| crystal | space group | case | theory | result | measured |
|---|---|---|---|---|---|
| Ca₁₆LaMo₁₅O₄₈ | P1, No. 1 | - | r2SCAN+U | bulk modulus K 171 GPa | - |
| Ca₃MoO₆ | P2₁/c, No. 14 | - | r²SCAN | ΔE_f -2.95 eV per atom | - |
| Sc8As3Se4 | C2/m | - | r²SCAN | calculated density 4.71 g/cm³; signed distance to the hull of all other phases (positive above) 48 meV/atom; E_coh 5.01 eV per atom; DOS at E_F 0.46 per eV per atom | - |
| indium phosphide | - | - | r2SCAN+rVV10 | volume 25.5 A^3/atom | volume = 25.41 Å³/atom (diffraction) |
| Sc3Ni2 | R-3 | - | r²SCAN | v_F (rms) 1.28 10⁵ m/s; plasma energy along the a direction 1.61 eV; Drude plasma frequency for E ∥ b 1.61 eV; plasma frequency for light polarized along c 1.98 eV | - |
| tristrontium aluminate | R-3c, No. 167 | - | HSE | calculated VBM–CBM gap 5.04 eV | Sr3Al2O6 (Pa-3): band gap = 6.3 eV |
| α-zinc diphosphide | - | aluminum in an interstitial position | the study of a defect in DD-RSH-CAM (with r2SCAN's lattice and size correction) | DD-RSH-CAM depth of the defect's deepest level from the nearer band edge 0.46 eV | - |
| WNi₃ | Pmmn, No. 59 | - | r²SCAN | minimum swap energy ΔE_swap over pairs of unlike atoms 1.61 eV | - |
| Li7Pd5 | C2/m | - | r²SCAN | volume 14.0 A^3/atom | - |
| gadolinium(III) telluride | P-4m2, No. 115 | - | r²SCAN | calculated density 7.14 g/cm³; signed distance to the hull of all other phases (positive above) 41 meV/atom; E_coh 4.59 eV per atom | Gd2Te3 (orthorhombic, Pnma): density = 7.7 g/cm³ (298 K) |
| K₃Ag₂ | C2/c, No. 15 | - | r²SCAN | calculated VBM–CBM gap 0.00 eV | - |
| defect chalcopyrite zinc gallium telluride(110) surface | - | - | the study of adsorption in HSE06 (starting from r2SCAN+rVV10's structures) | O adsorption energy (HSE06) 1.31 eV; S adsorption energy (HSE06) 0.50 eV; ΔΔE_ads(O − S) from HSE06 hybrid DFT 0.81 eV | - |